| Compound | Symmetry | System | expt. | Method | Remark | Volume per atom [Å3/atom] |
|---|---|---|---|---|---|---|
| In$_{2}$AlSe$_{2}$P$_{2}$ | C2/m | - | - | LDA | - | 21 |
| Ru$_{2}$LaSiAs | I4mm | - | - | PET-MAD-S 1.6 (machine-learned potential) | - | 18 |
| ZnHgBeS$_{3}$ | Imm2 | (100) biaxial strain, ε = +0.75% | - | PBEsol | - | 19 |
| rock-salt ZnTe | Fm-3m | - | ZnTe (F-43m): volume 28.08 Å³/atom (diffraction) | PET-OMat-S (machine-learned potential) | - | 24 |
| Re3S3Se2Te | P3m1 | - | - | r2SCAN+D3(BJ) | doubtful | 20 |
| Zn$_{2}$CdRbCsO$_{4}$ | Cm | - | - | HSE06 | - | 17 |
| Rh$_{3}$Y$_{2}$Ge | R-3m | - | - | PBEsol | - | 17 |
| ZnAg$_{2}$GeTe$_{4}$ | I-42m | - | - | HSEsol | - | 30 |
| NaRbCsP | P6$_{3}$mc | - | - | PBEsol | - | 35 |
| Zr2N2Te | P63/mmc | -2% biaxial strain in the (0001) plane | - | PET-MAD-S 1.6 (machine-learned potential) | - | 16 |
| AlCoSi | P2$_{1}$/m | under an applied pressure of 9 GPa | - | HSE06 | - | 13 |
| rock-salt HfN | Fm-3m | - | volume 11.53 Å³/atom (diffraction) | HSE06 | - | 12 |
| half-Heusler CuMgSb | - | - | volume 19.55 Å³/atom (diffraction) | PBEsol | - | 20 |
| wurtzite-derived Mg$_{2}$PN$_{3}$ | - | (100) biaxial strain, ε = +2% | unstrained Mg2PN3 (Cmc21): volume 10.87 Å³/atom (diffraction) | PBEsol | - | 11 |
| cubic perovskite NbBaO$_{3}$ | - | - | volume 13.18 Å³/atom (diffraction) | LDA | - | 13 |
| Cd$_{2}$CaCs$_{2}$Te$_{4}$ | C2/m | - | - | BEEF-vdW | - | 41 |
| Pb$_{2}$CdMgP$_{4}$ | I-4 | - | - | r²SCAN | - | 27 |
| CuAuScMg | F-43m | - | - | BEEF-vdW | - | 18 |
| Mo2W2Se7S | Cm | - | - | PET-MAD-S 1.6+D3(BJ) (machine-learned potential) | - | 20 |
| GaInAt$_{6}$ | C2 | - | - | rVV10 | - | 41 |
| In$_{2}$Al$_{5}$As$_{4}$Bi$_{3}$ | R3m | - | - | r²SCAN | - | 28 |
| Fe2CoNi3 | P2/m | - | - | r²SCAN | - | 11 |
| NiB (nickel monoboride) | Pnma | - | NiB (Cmcm): volume 8.02 Å³/atom (diffraction) | MACE-MPA-0 (machine-learned potential) | - | 8 |
| HfNiTi2Si4 | Pm | - | - | AM05 | doubtful: it relaxed to a cell whose proportions differ from the given one's by over 8% | 15 |
| In3BAsSb3 | R3m | - | - | MACE-MPA-0 (machine-learned potential) | - | 30 |
| Zn$_{3}$Hg$_{2}$Se$_{4}$Te | R3m | under an applied pressure of 8 GPa | - | MACE-MPA-0 (machine-learned potential) | - | 24 |
| Sc2CAs | P63/mmc | - | - | SevenNet-l3i5 (machine-learned potential) | - | 16 |
| wurtzite-derived magnesium germanium nitride | - | - | - | PBEsol | - | 12 |
| pyrite-type lead dioxide | - | - | PbO2 (P42/mnm): volume 13.87 Å³/atom (diffraction) | r²SCAN | - | 13 |
| AlGaP$_{2}$ | C2/m | under an applied pressure of 2 GPa | - | PBEsol | - | 20 |
| GaSbOS$_{2}$ | P4/nmm | - | - | HSE06+D3(BJ) | - | 18 |
| Pt$_{3}$Mo | Pmmn | (100) biaxial strain, ε = +1.6% | - | PBEsol | - | 15 |